{"compound": "Ni₉Pt₂Mn", "space_group": "P4/mmm", "method": "r²SCAN", "remark": "doubtful: it includes the strain energy of another functional's geometry", "formation enthalpy [eV per atom]": -0.1}
{"compound": "AgLi₅AlSn", "space_group": "R3m", "method": "GGA-PBEsol", "N(E) within ~0.2 eV of E_F [states/eV per atom]": 0.321}
{"compound": "ordered ZnS₀.₂Se₀.₆Te₀.₂", "space_group": "Imm2", "system": "biaxially strained by +1.5% in the (001) plane", "method": "PET-OMAD-S (machine-learned potential)", "strain energy [meV atom⁻¹]": 2.323, "average of the two in-plane principal stresses (tension taken as positive) [GPa]": 1.082}
{"compound": "K₂O", "space_group": "Fm3̄m", "method": "r²SCAN", "remark": "doubtful", "hole effective mass (harmonic mean over directions) [m_e]": 4.211}
{"compound": "Au₈S", "space_group": "Immm", "system": "input symmetry Immm", "method": "LDA", "N(E) within ~0.2 eV of E_F [states/eV per atom]": 0.345}
{"compound": "Ba₂TiNbO₆", "space_group": "P4/mmm", "method": "GGA-PBEsol", "volume per atom [Å3/atom]": 13}
{"compound": "CSn₂SiO₈", "space_group": "P3m1", "method": "PW91", "hole effective mass (harmonic mean over directions) [m_e]": 2.700}
{"compound": "MoRu₃", "space_group": "P3m1", "system": "uniaxially strained by +3% along [0001], zero transverse strain", "method": "r²SCAN", "strain energy [meV atom⁻¹]": 21.85, "stress along the uniaxial loading direction (positive for tension) [GPa]": 16.19}
{"compound": "LiNbO3-type MgSiO₃", "method": "r²SCAN", "computed lowest direct bandgap [eV]": 6.516, "experimental value": "MgSiO3 (enstatite, Pbca): band gap = 8.8 eV (300 K, normal-incidence specular reflectance)"}
{"compound": "TaAs", "space_group": "I4₁md", "system": "biaxially strained by +1.6% in the (001) plane", "method": "GGA-PBE", "lowest zone-center optical phonon frequency (negative if imaginary) [cm⁻¹]": 117.7}
{"compound": "TiReS₄", "space_group": "P6̄m2", "method": "PBE+D3(BJ)", "net spin moment [μB per atom]": 0.1}
{"compound": "ordered Sc₀.₅In₀.₅N", "space_group": "P4̄m2", "method": "GGA-PBE", "c33 [GPa]": 158.0, "c44 [GPa]": 61.42, "Voigt-Reuss-Hill Poisson ratio ν_VRH": 0.345, "longitudinal sound speed in the polycrystalline material [km s⁻¹]": 6.098, "polycrystalline shear wave velocity [km s⁻¹]": 2.963, "Debye temperature from elastic constants [K]": 399.7}
{"compound": "ordered Sn₀.₅GeSi₁.₅N₄", "space_group": "Pm", "system": "uniaxial strain ε = -2% along [010]", "method": "GGA-PBE", "volume per atom [Å3/atom]": 12}
{"compound": "Sr₂CoWO₆", "space_group": "Fm3̄m", "method": "GGA-PBEsol", "net spin moment [μB per atom]": 0.3}
{"compound": "ordered InGa₀.₅Al₀.₅O₃", "space_group": "P6̄m2", "method": "GGA-PBE", "c33 [GPa]": 274.6, "c44 [GPa]": 97.27, "Voigt-Reuss-Hill Poisson ratio ν_VRH": 0.303, "longitudinal sound speed in the polycrystalline material [km s⁻¹]": 6.828, "polycrystalline shear wave velocity [km s⁻¹]": 3.632, "Debye temperature from elastic constants [K]": 533.6}
{"compound": "ordered Hf₀.₈Zr₀.₂Se₂", "space_group": "P3̄m1", "system": "(0001) plane strained biaxially by +2.4%, remaining dimensions unchanged", "method": "optB88-vdW", "hole effective mass (harmonic mean over directions) [m_e]": 0.450}
{"compound": "ReMoO₆", "space_group": "P4/nmm", "system": "biaxially strained by -1.5% in the (001) plane", "method": "r²SCAN", "a [Å]": 5.211, "lattice constant c [Å]": 7.825, "theoretical density [g/cm³]": 5.912, "⟨d_NN⟩ [Å]": 1.792, "shortest Re–X distance (X in the first shell) [Å]": 1.738, "longest Re bond length in the first coordination shell [Å]": 2.131}
{"compound": "ordered Sc₀.₆In₀.₄N", "space_group": "I4/mmm", "system": "biaxially strained by +1.5% in the (110) plane", "method": "MACE-MPA-0 (machine-learned potential)", "volume per atom [Å3/atom]": 12}
{"compound": "HfTiSi2O8", "space_group": "P2", "method": "RPBE", "computed E_gap [eV]": 2.6}
{"compound": "AlV₃O₆", "space_group": "R3", "method": "SevenNet-0 (machine-learned potential)", "volume per atom [Å3/atom]": 10}
{"compound": "Sc₂Ge₂Te₅", "space_group": "P3̄m1", "system": "uniaxially strained by -4.5% along [11̄00], zero transverse strain", "method": "B3LYP", "computed lowest direct bandgap [eV]": 1.343}
{"compound": "HfO₂", "space_group": "P4₂/nmc", "method": "PET-OMAD-S (machine-learned potential)", "volume per atom [Å3/atom]": 11, "experimental value": "HfO2 (P21/c): volume = 11.53 Å³/atom (diffraction)"}
{"compound": "alpha-quartz SiO2", "space_group": "P3221", "system": "+1% biaxial strain in the (0001) plane, other dimensions held", "method": "GGA-PBEsol", "computed E_gap [eV]": 5.7, "experimental value": "unstrained SiO2 (quartz, P3121): band gap = 9.0 eV (approximate)"}
{"compound": "ZrTi₂N₃", "space_group": "Immm", "method": "MS2", "computed E_gap [eV]": 0.0}